{"compound": "antifluorite lithia (111) surface", "system": "13.2 Å film", "method": "PBE+D3(BJ)", "ionisation energy [eV]": 3.88}
{"compound": "Na2PtH6", "space_group": "Fm-3m", "system": "(110) surface, 10.2 Å film", "method": "HSE06@PBE", "ionisation energy [eV]": 6.94}
{"compound": "orthorhombic germanium monosulfide", "system": "two-dimensional crystal, 4 layers", "experimental value": "GeS (orthorhombic (GeS-type, Pnma)): ionisation energy = 5.7 eV (photoemission)", "method": "LDA+SOC", "ionisation energy [eV]": 5.10}
{"compound": "YSc2N3", "space_group": "C2/m", "system": "gallium-on-scandium substitution, 1 in 10", "method": "r²SCAN", "calculated widest band gap in the vicinity of the Fermi level [eV]": 0.606, "calculated energy gap between occupied and unoccupied states [eV]": 0.606}
{"compound": "Ba2TiSnO6", "space_group": "P4/mmm", "method": "SevenNet-l3i5 (machine-learned potential)", "atomic volume [Å^3/atom]": 13.9}
{"compound": "ordered Sn0.25Si0.25Ge0.5", "space_group": "Cm", "method": "GGA-PBEsol", "atomic volume [Å^3/atom]": 24.7}
{"compound": "α-strontium disilicide (001) surface", "system": "4.9 Å film", "method": "PET-OMAD-S (machine-learned potential)", "E_surf [J/m2]": 0.83}
{"compound": "GaAlNAs", "space_group": "R3m", "system": "(11-20) surface, 3.6 Å film", "method": "PET-OMAD-S (machine-learned potential)", "E_surf [J/m2]": 0.30}